First-principles data

When AgTlBr2Cl2 in Cm is calculated with B1WC, the calculated minimum direct band gap is 2.021 eV.
We ran PET-OMat-S (machine-learned potential) on tetragonal Co₂N in P4₂/mnm and found that its cell volume per atom is 9.2 Å3/atom. Experiment gives Co2N (Pnnm) a volume of 9.52 Å³/atom (diffraction).